Computed values

crystal & symmetry & functional & result & experimental value \\
\hline
AlO(OH) & Pmn2$_1$ & r²SCAN & isotropic shear modulus 147 GPa; isotropic Young's modulus 344 GPa; isotropic Poisson's ratio 0.168; elastic constant C11 436 GPa; elastic constant C12 72.8 GPa; elastic constant C13 104 GPa & shear modulus 145.2 GPa (single crystal, Brillouin scattering) \\
α-GeSe & Pnma & vdW-DF-cx & formation energy -0.24 eV/atom & formation enthalpy -50.3 kJ/mol (298.15 K) \\
monoclinic GaTe & C2/m & vdW-DF-cx & longitudinal speed of sound 2.85 km/s; transverse speed of sound 1.67 km/s; Debye temperature 169 K & Debye temperature 158 K (monoclinic) \\
face-centered cubic Ir & - & LAK & net magnetic moment 0.00 μB/atom & - \\
IrSn2 & Fm-3m & r2SCANh & lattice constant a 6.339 Å & a = 6.34 Å (fluorite, 298 K) \\
rocksalt NiO & - & vdW-DF3-opt2 & isotropic shear modulus 77.9 GPa; isotropic Young's modulus 208 GPa; isotropic Poisson's ratio 0.334; elastic constant C11 372 GPa; elastic constant C12 127 GPa; elastic constant C13 127 GPa & shear modulus 90.8 GPa (at 298 K, from the elastic constants), Young's modulus 231.9 GPa (single crystal, 298 K), Poisson's ratio 0.28 (single crystal, 298 K), C11 334 GPa (read from graph), C12 125 GPa \\
Ba5Ta4O15 & P-3m1 & r²SCAN & volume 14.4 Å³/atom & volume 14.29 Å³/atom (298 K, diffraction) \\
Eu$_3$Fe$_5$O$_{12}$ & Ia$\bar{3}$d & HSEsol & net magnetic moment 0.65 μB/atom & saturation moment per atom 0.139 μB (garnet) \\
rutile-type OsO$_2$ & - & B3LYP & lattice constant a 4.551 Å; lattice constant c 3.201 Å & a = 4.519, c = 3.196 Å (rutile type) \\
C15 LuFe$_2$ & - & PBE & lattice constant a 7.146 Å & a = 7.222 Å (C15 Cu2Mg type) \\
ZnSO$_4$·7H$_2$O & P2$_1$2$_1$2$_1$ & revPBE & volume 9.9 Å³/atom & - \\
Na2O2 & P-62m & LDA & volume 11.5 Å³/atom & volume 12.40 Å³/atom (diffraction) \\